Calculations on monoclinic Y2CoTi2N5 [C2/m] with DFT (r2SCAN) yield a maximum local moment m_max of 1.79 μ_B, a volume magnetization μ_0M of 0.00 T and a min(E_non-FM) − E_FM of -4 meV per magnetic atom.
With DFT (r2SCAN), we obtain for the (0001) surface of Ti2Pb [P63/mmc] a vacuum work function of 3.60 eV.
Calculations on orthorhombic FeZrF7 [Immm] with r2SCAN+U+rVV10 yield a maximum local moment m_max of 4.09 μ_B, a volume magnetization μ_0M of 0.00 T and a min(E_non-FM) − E_FM of -49 meV per magnetic atom.
Calculations on pyrite-type cobalt ditelluride with DFT (r2SCAN) yield a net spin moment of 0.32 Bohr magnetons per atom.
Calculations on cubic Nb7Fe8Sb8 [F-43m] with DFT (r2SCAN) yield a formation energy per atom of -0.15 eV atom⁻¹.
With r2SCAN+U, we obtain for tetragonal Cu2Ni5O8 [P4/mnc] a modulus of rigidity of 84 GPa and a tensile modulus of 217 GPa.
Calculations on monoclinic CuMgCoO3 [P21/m] (non-spin-polarized) with r2SCAN+U yield a calculated minimum direct energy gap of 1.26 eV.
With r2SCAN+rVV10, we obtain for trigonal BeSnBi2 [P3m1] a formation energy per atom of 0.04 eV atom⁻¹.
With DFT (r2SCAN), we obtain for Ge2NbO6 [Pc] a net spin moment of 0.00 Bohr magnetons per atom.
Calculations on orthorhombic V6Fe12Ga5Ge [Cmmm] (transition: Néel) with r2SCAN disordered spins yield a MFA antiferromagnetic ordering temperature T_N from disordered magnetic moments of 997 K.
Calculations on CoO [P42/mmc] with r2SCAN+U yield a formation energy per atom of -1.14 eV atom⁻¹. Measurements on CoO (cubic, Fm-3m) find a formation enthalpy of -237.9 kJ/mol, or -1.233 eV/atom (298.15 K).
With DFT (r2SCAN), we obtain for a (1 0 0) slab of spinel zinc thiochromite [Fd-3m] a surface energy of 0.87 J/m2.
With DFT (r2SCAN), we obtain for tetragonal Fe5Ga3 [I4/mmm] an average volume per atom of 12.7 Å3/atom.
Calculations on GeV3OS4 [Pbam] with r2SCAN+rVV10 yield a maximum local moment m_max of 2.03 μ_B, a volume magnetization μ_0M of 0.00 T, an abs((N_↑ − N_↓)/(N_↑ + N_↓)) at E_F of 0.00 % and a min(E_non-FM) − E_FM of -29 meV per magnetic atom.
Calculations on Mn5CP2 [Pbam] with r2SCAN+rVV10 yield a formation energy per atom of -0.39 eV atom⁻¹.
Calculations on HfRu2 [P63/mmc] with the learned potential PET-MAD, at its own relaxed structure and not DFT's yield a mean atomic volume of the MLFF-optimized structure of 16.10 Å3/atom, an E_f (MLIP energies, MLIP-relaxed geometries) of -0.406 eV atom⁻¹ and a machine-learned force field energy above the hull of competing phases at MLFF-optimised geometries of 178 meV per atom.
Calculations on Be4AlO4N [Imm2] with DFT (r2SCAN) yield a bulk modulus B_0 of 207 GPa.
Calculations on NiSb2O6 [P42/mnm] with r2SCAN+U yield a maximum local moment m_max of 1.71 μ_B, a volume magnetization μ_0M of 0.00 T and a min(E_non-FM) − E_FM of -6 meV per magnetic atom. Experiment gives NiSb2O6 (P42/mnm) an ordered moment of 1.6 μB (for Ni, 1.5 K, neutron powder diffraction).
With r2SCAN+rVV10, we obtain for tetragonal Cu4AgZn4Ga [P4/m] a modulus of rigidity of 40 GPa and a tensile modulus of 109 GPa.
Calculations on tetragonal MoAu5P4 [P4/mmm] with r2SCAN+rVV10 yield a maximum local moment m_max of 0.41 μ_B, a volume magnetization μ_0M of 0.00 T, an abs((N_↑ − N_↓)/(N_↑ + N_↓)) at E_F of 0.00 % and a min(E_non-FM) − E_FM of -11 meV per magnetic atom.
Calculations on a (2 1 0) slab of cubic V4SiS8 [F-43m] with DFT (r2SCAN) yield a surface energy of 0.52 J/m2.
With r2SCAN+rVV10, we obtain for monoclinic ScVAsSe2 [P21/m] a net spin moment of 0.00 Bohr magnetons per atom.
With DFT (r2SCAN), we obtain for monoclinic Sc2SnO5 [C2/m] (non-spin-polarized) a formation energy per atom of -3.00 eV atom⁻¹.
With DFT (r2SCAN), we obtain for tetragonal ordered Mg0.25Hg0.75Pt [I4/mmm] a formation energy per atom of -0.25 eV atom⁻¹.
With DFT (r2SCAN), we obtain for monoclinic ZrRuO4 [P2/m] a net spin moment of 0.03 Bohr magnetons per atom.
With a learned potential, on a structure that the potential relaxed and DFT didn't, we obtain for orthorhombic Ca3BC2F [Pnma] a mean atomic volume of the structure optimised with a machine-learned potential and not with DFT of 16.78 Å3/atom, a formation energy from a machine-learning potential on its own relaxed structure without DFT relaxation of -0.914 eV atom⁻¹ and a MLP-predicted formation energy with respect to competing phases for a structure relaxed by the MLP only, without DFT of 205 meV per atom.
With r2SCAN+rVV10, we obtain for monoclinic MgMn2Rh2P4 [P21/m] a maximum local moment m_max of 3.35 μ_B, a volume magnetization μ_0M of 0.00 T, an abs((N_↑ − N_↓)/(N_↑ + N_↓)) at E_F of 0.00 % and a min(E_non-FM) − E_FM of -47.5 meV per magnetic atom.
With r2SCAN+U, we obtain for cubic Cu3MnO4 [P-43m] a D_calc of 5.55 g/cm³, a formation energy with respect to competing phases of 264 meV per atom and a total density of states (TDOS) at E_F of 0.48 per eV per atom.
Calculations on rutile MnF2 [P42/mnm] with hybrid DFT (HSE06) yield a net spin moment of 0.00 Bohr magnetons per atom.
Calculations on cubic VPd6Tl [Fm-3m] with DFT (r2SCAN) yield a net spin moment of 0.23 Bohr magnetons per atom.
With DFT (r2SCAN), we obtain for orthorhombic ScMg2Si2 [Cmmm] a D_calc of 2.66 g/cm³, a formation energy with respect to competing phases of 93 meV per atom, a cohesive energy per atom of 3.73 eV atom⁻¹ and a total density of states (TDOS) at E_F of 0.40 per eV per atom.
With hybrid DFT (HSE06), we obtain for triclinic K9SrMo5ReO24 [P1] a calculated minimum direct energy gap of 4.96 eV, a D_calc of 3.02 g/cm³ and a formation energy with respect to competing phases of 12 meV per atom.